YAgTeSe (space group Cmm2)
functional: DFT-r2SCAN
me*: 0.41 m₀

MgSbO₂F (space group #11), uniaxial strain ε = +2% along [001]
functional: r2SCAN+rVV10
longest Mg–neighbour distance in the first coordination sphere: 2.182 angstrom
mean transverse normal strain: -0.784 %

Al₄P₃Sb (space group #160)
functional: DFT-r2SCAN
V/N: 22.6 Å^3/atom

InCsF₂Cl₂ (space group #123)
functional: DFT-HSE06
calculated direct band gap: 5.032 eV
median optical excitation energy: 12.10 eV

ZnS (space group #186), (0001) biaxial strain, ε = +2%
functional: PBEsol0
calculated energy band gap: 3.67 eV
measured: unstrained ZnS (sphalerite, F-43m): band gap = 3.6 eV

Ti₂Se (space group #194), (0001) biaxial strain, ε = -3.6%
functional: DFT-HSE06
remark: without LO-TO splitting
ω_max(Γ): 355 1/cm

Mo4IrRh3 (space group I4/mmm)
functional: DFT-PBEsol
V/N: 14.3 Å^3/atom

GaIn₄As₅ (space group #82)
functional: PET-MAD-S 1.6 (machine-learned potential)
c44: 37.79 GPa
polycrystalline Poisson's ratio ν (Hill average): 0.288
empirical Vickers hardness estimate: 4.208 GPa
speed of sound (longitudinal, polycrystalline): 4.120 km s⁻¹
S-wave velocity of the polycrystalline material: 2.248 km s⁻¹
Debye characteristic temperature from elastic data: 248.2 K

Sn₂BeMgP₂As₂ (space group #1), (001) biaxial strain, ε = +2%
functional: DD-r2SCANH
calculated direct band gap: 1.524 eV

PdBaSbO₆ (space group #149)
functional: DFT (LDA)
V/N: 14.9 Å^3/atom

SnMnF₆ (space group #225)
functional: AM05
remark: not the ground state
V/N: 17.1 Å^3/atom
measured: SnMnF6 (R-3): volume = 14.93 Å³/atom (diffraction)

InGa3Al4P8 (space group R3m)
functional: HISS
calculated direct band gap: 2.703 eV
mh* (harmonic average over directions): 0.391 m₀